Computed values

| compound | space group | system | experiment | method | remark | result |
|---|---|---|---|---|---|---|
| chalcopyrite GaAgSe2 | - | - | volume 24.42 Å³/atom (diffraction) | DFT (r2SCAN) | - | average volume per atom 24.9 A^3/atom |
| monoclinic Ge2Sb2Te5 | Cm, #8 | (010) surface, 6.0 Å thin film | - | DFT-PBEsol | - | IP 4.38 eV |
| α-LiSiNO | - | - | - | CHGNet 0.3.0 (machine-learned potential) | - | average volume per atom 10.0 A^3/atom |
| In6PNAs2Sb2 | Cm | - | - | vdW-DF | - | average volume per atom 30.2 A^3/atom |
| tetragonal SnCs2ClI5 | I4mm, #107 | - | - | DFT-PBE | doubtful: the gap is so narrow that the bands may be inverted | direction-averaged hole mass mh (harmonic mean) 0.980 mₑ |
| SnSi3C4 | R3m | - | - | PET-OMAD-S (machine-learned potential) | - | average volume per atom 11.7 A^3/atom |
| orthorhombic Al2NiCo | Pmma, #51 | (100) surface, 8.1 Å thin film | - | DFT-PBE | doubtful: it includes the strain energy of another functional's geometry | surface energy 1.68 J/m² |
| tetragonal Ni2Ti2SiGe | P-4m2, #115 | - | - | DFT-PBEsol | - | enthalpy of mixing ΔH_mix from the F-43m end members TiNiSi and TiNiGe -0.215 meV atom⁻¹ |